Simulation summary

Within MACE-MPA-0 (machine-learned potential), ScPb2PS6 [Fm-3m] (pressurized to 8 GPa) is found to have an average volume per atom of 20 Å³ per atom.
Within PET-OMAD-S (machine-learned potential), LiCuB2Si2 [P-3m1] (pressurized to 3 GPa) is found to have an average volume per atom of 12 Å³ per atom.
Mn2SSe [C2/m] (+1.6% uniaxial strain along [001], other dimensions held) was studied in PBEsol, where its orientationally averaged effective hole mass (harmonic average) equals 0.202 m_0, its highest spin magnetic moment among all atomic sites equals 4.069 μ_B, its strain energy equals 1.616 meV per atom and its σ (uniaxial, tension positive) equals 2.028 GPa.
Within PBE+U, Ag2VAlO4 [Imma] is found to have a formation energy per atom of -1.8 eV per atom.
LuHg [Pm-3m] (in the unit cell of LuAu) was studied in PET-MAD-S 1.6 (machine-learned potential), where its bulk modulus B0 equals 117 GPa.
Within r²SCAN, Ag3VO4 [P-1] (+3% (001) biaxial strain) is found to have an average volume per atom of 15 Å³ per atom. When unstrained Ag3VO4 (C2/c) is measured, the volume is 14.55 Å³/atom (153 K, diffraction).
Co3NiSi8 [C2/m] (-0.5% strain applied along the [010] axis) was studied in GFN1-xTB (tight binding), where its average volume per atom equals 14 Å³ per atom.
Within PET-OMat-S (machine-learned potential), ordered In0.75Al0.25P [I-42m] is found to have an average volume per atom of 25 Å³ per atom.
ScLuAl2O6 [I-42m] was studied in PBEsol (remark: without LO-TO splitting), where its ω_max(Γ) equals 838 cm^-1.
Within rev-vdW-DF2, Hg2Ge [I41/amd] is found to have a near-Fermi-level density of states (DOS, window half-width ≈ 0.2 eV) of 0.455 states/eV per atom.
An isolated sheet of PtPdS4 was studied in PBE0@PBE, where its theoretical Eg equals 2.5 eV.
Within PW91, ordered ZrGe0.5Si0.5O4 [I-4] (remark: doubtful: it includes the strain energy of another functional's geometry) is found to have a formation energy per atom of -2.8 eV per atom.
ordered PtPdGe0.5Si1.5 [Pm] (+0.5% (001) biaxial strain) was studied in PET-OMAD-S (machine-learned potential), where its strain energy equals 0.523 meV per atom and its direction-averaged in-plane stress σip (positive for tension) equals 1.097 GPa.
Within PET-MAD-S 1.6+D3(BJ) (machine-learned potential), 3R-InSe (-0.5% (0001) biaxial strain) is found to have a lowest zone-center optical phonon frequency (negative if imaginary) of 36.35 cm^-1.
CaZnO2 [P3m1] (-2% (0001) biaxial strain) was studied in rigid-ion Morse (force field), where its average volume per atom equals 11 Å³ per atom.
MgSnO2 [P4/nmm] was studied in rev-vdW-DF2, where its orientationally averaged effective hole mass (harmonic average) equals 0.723 m_0.
Within LDA, α-cristobalite GeO2 [P41212] (+1.2% (001) biaxial strain) (remark: without LO-TO splitting) is found to have an ω_max(Γ) of 921 cm^-1. As measured, unstrained GeO2 (rutile, P42/mnm) has a highest zone-centre phonon of 870 cm⁻¹ (single crystal, B2g, Raman).
Within r²SCAN, KAlTi2O6 [P4/mmm] (in the unit cell of KScTi2O6) is found to have a theoretical Eg of 1.7 eV.
AsF5 [I4/m] (+1.6% (001) biaxial strain) was studied in PBE0@PBE, where its theoretical lowest direct band-gap energy E_dir equals 6.970 eV.
Within GW (G₀W₀@PBEsol), Al2O3 [R-3] is found to have a theoretical Eg of 8.5 eV. In the lab, Al2O3 (phase not stated) shows a band gap of 8.8 eV (direct).
Within SevenNet-l3i5 (machine-learned potential), PdPt3SiGe3 [Pm] (+1.6% (010) biaxial strain) is found to have a strain energy of 2.651 meV per atom and a direction-averaged in-plane stress σip (positive for tension) of 1.629 GPa.
Suzuki phase Li6MgF8 was studied in PBEsol, where its theoretical lowest direct band-gap energy E_dir equals 8.395 eV.
Within PBEsol, CdZnO2 [P3m1] is found to have a density ρ of 6.306 g/cm^3, a nearest-neighbor distance averaged over all atoms of 2.027 angstrom, a lattice parameter along the a axis of 3.372 angstrom, a unit-cell parameter c of 16.83 angstrom and a mean Cd-site bond distance (CN = 4) of 2.160 angstrom.
ZrPtGe2 [Pmn21] was studied in SCAN, where its theoretical Eg equals 0.0 eV.
Within PBEsol, Ga2Al2Sb3As [Fmm2] is found to have a lowest zone-center optical phonon frequency (negative if imaginary) of 59.82 cm^-1.
Within PET-OMat-S (machine-learned potential), IrCu3 [C2/m] is found to have a lowest zone-center optical phonon frequency (negative if imaginary) of 92.96 cm^-1.
Within PBE, SbFeO3 [R3c] (+1.5% shear strain between [11-20] and [0001]) is found to have a highest spin magnetic moment among all atomic sites of 3.683 μ_B.
Within r2SCAN+rVV10, Hf2SSe3 [P3m1] (-1% biaxial strain in the (0001) plane) is found to have a lowest zone-center optical phonon frequency (negative if imaginary) of 21.36 cm^-1.
Within PBE, ordered NaCaAs0.5Sb0.5 [P4mm] is found to have a lowest zone-center optical phonon frequency (negative if imaginary) of -55.47 cm^-1.
FeNiB2 [I-4m2] (+2.4% (100) biaxial strain) was studied in PET-OMat-S (machine-learned potential), where its average volume per atom equals 8 Å³ per atom.
Within MACE-MPA-0 (machine-learned potential), Co3Cu [Pmmm] is found to have a GH of 89.01 GPa, an E_VRH of 229.5 GPa, a VRH Poisson's ratio of 0.289, a polycrystalline longitudinal elastic wave velocity vl of 5.808 km/s, a shear sound speed (polycrystalline) of 3.163 km/s and a Debye temperature (elastic) of 469.3 K.
Within LDA, EuZnSiSe4 [Ama2] (-0.5% biaxial strain in the (010) plane) is found to have a longest center-to-vertex distance in the Si coordination polyhedron of 2.313 angstrom and an εzz (z normal to the (010) plane) of 0.281 %.